Simulation summary

[HSE06] wurtzstannite Cu2HgGeS4: formation energy = -0.40 eV per atom
[r2SCAN+SOC] CoCl2 (Fm-3m) (remark: not the ground state): calculated band gap = 1.63 eV [observed: CoCl2 (R-3m): optical gap 3.35 eV (single crystal, charge-transfer absorption edge)]
[r2SCAN] Mo5Ge3 (I4/mcm), strained +2.25% in shear between [100] and [001]: mean distance to the nearest neighbour = 2.556 Å, shortest distance from Ge to its first shell of neighbours = 2.479 Å, longest distance from Ge to its first shell of neighbours = 2.838 Å
[TASK] HgSiSbAs (I212121) (remark: doubtful: the gap is so narrow that the bands may be crossed or inverted): calculated band gap = 0.11 eV